With PET-OMAD-S (machine-learned potential), we obtain for ordered PbS0.9Se0.1 [C2/m, monoclinic] (remark: without LO-TO splitting) a maximum zone-center phonon frequency (no LO-TO splitting) of 217 cm^-1. With DFT-PBE, we obtain for CrAgSe2 [R3m, rhombohedral] ((0001) biaxial strain, ε = +0.5%) (remark: without LO-TO splitting) a maximum zone-center phonon frequency (no LO-TO splitting) of 262 cm^-1. Experimentally, unstrained CrAgSe2 (R3m) has a highest zone-centre phonon of 263.7 cm⁻¹ (single crystal, in the basal plane, 14 K, infrared reflectivity). Calculations on cubic GaN with SevenNet-l3i5+D3(BJ) (machine-learned potential) (remark: without LO-TO splitting) yield a maximum zone-center phonon frequency (no LO-TO splitting) of 529 cm^-1. In experiments on GaN (F-43m), the highest zone-centre phonon is 552 cm⁻¹. Calculations on NiPdCoSi6 [P3m1, trigonal] with MACE-MPA-0 (machine-learned potential) (remark: without LO-TO splitting) yield a maximum zone-center phonon frequency (no LO-TO splitting) of 356 cm^-1. Calculations on AlCu2Ni [F-43m, cubic] with WC (remark: without LO-TO splitting) yield a maximum zone-center phonon frequency (no LO-TO splitting) of 330 cm^-1. Calculations on Sn3Si3C2 [P3m1] with PET-OMat-S (machine-learned potential) (remark: without LO-TO splitting) yield a maximum zone-center phonon frequency (no LO-TO splitting) of 799 cm^-1. With PET-OMat-S (machine-learned potential), we obtain for ScAlN2 [R-3m] (+2% uniaxial strain along [11-20]) (remark: without LO-TO splitting) a maximum zone-center phonon frequency (no LO-TO splitting) of 660 cm^-1. Calculations on B2NP [P3m1, trigonal] with MACE-MPA-0 (machine-learned potential) (remark: without LO-TO splitting) yield a maximum zone-center phonon frequency (no LO-TO splitting) of 731 cm^-1. With PBEsol+D3(BJ), we obtain for SiO2 [P6322] (at 2 GPa) (remark: without LO-TO splitting) a maximum zone-center phonon frequency (no LO-TO splitting) of 1285 cm^-1. In the lab, SiO2 (rutile (stishovite), P42/mnm) at ambient pressure shows a highest zone-centre phonon of 967 cm⁻¹ (Raman scattering). Calculations on hexagonal Na3Sb [P63/mmc] (-0.75% biaxial strain in the (0001) plane) with DFT-PBEsol (remark: without LO-TO splitting) yield a maximum zone-center phonon frequency (no LO-TO splitting) of 205 cm^-1. With PET-OMAD-S (machine-learned potential), we obtain for RuNb2ZrSi4 [Pm, monoclinic] (remark: without LO-TO splitting) a maximum zone-center phonon frequency (no LO-TO splitting) of 421 cm^-1. With PET-MAD-S 1.6 (machine-learned potential), we obtain for Al2Zr5C3 [R-3m, rhombohedral] (remark: without LO-TO splitting) a maximum zone-center phonon frequency (no LO-TO splitting) of 606 cm^-1. With AM05, we obtain for B2 LiMg [Pm-3m] (remark: without LO-TO splitting) a maximum zone-center phonon frequency (no LO-TO splitting) of 355 cm^-1. With LAK, we obtain for B1 HfN (remark: without LO-TO splitting) a maximum zone-center phonon frequency (no LO-TO splitting) of 489 cm^-1. With DFT-PBE, we obtain for AlCu [Pm-3m, cubic] (at the lattice parameters of NiAl) (remark: without LO-TO splitting) a maximum zone-center phonon frequency (no LO-TO splitting) of 295 cm^-1. With DFT-PBE, we obtain for ordered Hg0.5Zn0.5Te0.25Se0.75 [Fmm2, orthorhombic] (at the lattice parameters of Cd2Zn2TeSe3) (remark: without LO-TO splitting) a maximum zone-center phonon frequency (no LO-TO splitting) of 196 cm^-1. With EAM (force field), we obtain for AgNi2Co2 [R-3m, rhombohedral] (remark: without LO-TO splitting) a maximum zone-center phonon frequency (no LO-TO splitting) of 295 cm^-1. With EAM (force field), we obtain for Fe2PdNi9 [Cmmm] (remark: without LO-TO splitting) a maximum zone-center phonon frequency (no LO-TO splitting) of 303 cm^-1. With MACE-MPA-0 (machine-learned potential), we obtain for cubic WO3 (ε_[001] = +2%, uniaxial) (remark: without LO-TO splitting) a maximum zone-center phonon frequency (no LO-TO splitting) of 571 cm^-1. Calculations on Ag2CaNI [P4/mmm] with PET-MAD-S 1.6 (machine-learned potential) (remark: without LO-TO splitting) yield a maximum zone-center phonon frequency (no LO-TO splitting) of 407 cm^-1. With revPBE, we obtain for ordered Cd2PbS2.5Te0.5 [P3m1, trigonal] (remark: without LO-TO splitting) a maximum zone-center phonon frequency (no LO-TO splitting) of 279 cm^-1. Calculations on Sc5YN6 [Pmmm, orthorhombic] with MACE-MPA-0 (machine-learned potential) (remark: without LO-TO splitting) yield a maximum zone-center phonon frequency (no LO-TO splitting) of 631 cm^-1. Calculations on LiAgCl2 [R-3m, rhombohedral] with PET-OMat-S (machine-learned potential) (remark: without LO-TO splitting) yield a maximum zone-center phonon frequency (no LO-TO splitting) of 253 cm^-1. With GFN1-xTB (tight binding), we obtain for SnPb4Te5 [I4/mmm, tetragonal] (remark: without LO-TO splitting) a maximum zone-center phonon frequency (no LO-TO splitting) of 184 cm^-1. With rigid-ion Morse (force field), we obtain for theta-Al2O3 (remark: without LO-TO splitting) a maximum zone-center phonon frequency (no LO-TO splitting) of 933 cm^-1. Measurements on Al2O3 (corundum, R-3c) find a highest zone-centre phonon of 751 cm⁻¹ (ceramic, Raman backscattering). Calculations on ordered Sn0.5Si0.5O2 [F-43m, cubic] (at the lattice parameters of TiSiO4) with DFT-PBEsol (remark: without LO-TO splitting) yield a maximum zone-center phonon frequency (no LO-TO splitting) of 1220 cm^-1. Calculations on rock-salt AgF [Fm-3m] with SCAN (remark: without LO-TO splitting) yield a maximum zone-center phonon frequency (no LO-TO splitting) of 193 cm^-1. Experimentally, it has a zone-centre TO phonon of 5.1 THz (NaCl structure). With DFT-PBE, we obtain for In2YN3 [Immm, orthorhombic] (remark: without LO-TO splitting) a maximum zone-center phonon frequency (no LO-TO splitting) of 498 cm^-1. Calculations on tetragonal perovskite TiBaO3 ((001) biaxial strain, ε = -0.75%) with DFT-PBEsol (remark: without LO-TO splitting) yield a maximum zone-center phonon frequency (no LO-TO splitting) of 528 cm^-1. In experiments on unstrained TiBaO3 (P4mm), the highest zone-centre phonon is 519 cm⁻¹ (polycrystal, Raman). With DFT (LDA), we obtain for CdCuMg2 [Fm-3m, cubic] (remark: without LO-TO splitting) a maximum zone-center phonon frequency (no LO-TO splitting) of 249 cm^-1. With DFT-PBE, we obtain for ordered In0.25Al0.75P0.5As0.5 [Pm, monoclinic] ((001) biaxial strain, ε = +0.8%) (remark: without LO-TO splitting) a maximum zone-center phonon frequency (no LO-TO splitting) of 380 cm^-1. With PET-MAD-S 1.6 (machine-learned potential), we obtain for NiAs-type SnCu [P63/mmc] (-0.5% uniaxial strain along [0001]) (remark: without LO-TO splitting) a maximum zone-center phonon frequency (no LO-TO splitting) of 231 cm^-1.